DFT results

| Compound | Symmetry | Case | Method | Remark | Formation enthalpy [eV atom⁻¹] | observed |
|---|---|---|---|---|---|---|
| cubic NbMn₂Al | Fm3̄m, no. 225 | - | DFT (PBE) | - | -0.29 | - |
| Ni2In-type Co₂Ge | - | - | DFT (PBEsol) | doubtful | -0.17 | - |
| rhombohedral ordered In₀.₅Ga₀.₅ | R3̄m, no. 166 | - | rSCAN | doubtful: it includes the strain energy of another functional's geometry | 0.11 | - |
| monoclinic WCr₂B₃ | C2/m, no. 12 | - | PBE+rVV10L | doubtful: it includes the strain energy of another functional's geometry | -0.45 | - |
| B4N3P | Amm2 | - | rVV10 | - | -0.59 | - |
| orthorhombic TiSi₂O₆ | C222, no. 21 | - | optB88-vdW | - | -2.94 | - |
| VCrB7C | Pm | - | DFT (PBEsol) | - | -0.25 | - |
| tetragonal ordered Cu₂Sb₀.₇₅As₀.₂₅ | P4mm, no. 99 | - | r2SCAN meta-GGA | doubtful: it includes the strain energy of another functional's geometry | 0.03 | - |
| AgCuBr2 | P3m1 | - | DFT-LDA | - | -0.42 | - |
| cubic PbTiO₃ | - | Pm-3m starting model | r2SCAN meta-GGA | doubtful: it includes the strain energy of another functional's geometry | -2.56 | PbTiO3 (P4mm): formation enthalpy -1194 kJ/mol, or -2.476 eV/atom (298 K, Kubaschewski's thermochemical tables) |
| monoclinic FePS₃ | C2/m, no. 12 | - | DFT (PBE) | not the ground state; doubtful: it includes the strain energy of another functional's geometry | -0.22 | - |
| rhombohedral MoSn₂S₆ | R3̄, no. 148 | - | PET-OMat-S (machine-learned potential) | doubtful: it includes the strain energy of another functional's geometry | -0.39 | - |
| monoclinic In₂AlGaS₆ | Cm, no. 8 | - | DFT (PBEsol) | doubtful: it includes the strain energy of another functional's geometry | -0.70 | - |
| tetragonal TiCrN₂ | P4/mmm, no. 123 | - | DFT (PBEsol) | - | -1.26 | - |
| orthorhombic Sr₂HfNbO₆ | Pmmm, no. 47 | - | LAK | doubtful: it includes the strain energy of another functional's geometry | -3.36 | - |
| orthorhombic VWN₂ | Pmm2, no. 25 | - | DFT (PBE) | doubtful: it includes the strain energy of another functional's geometry | -0.66 | - |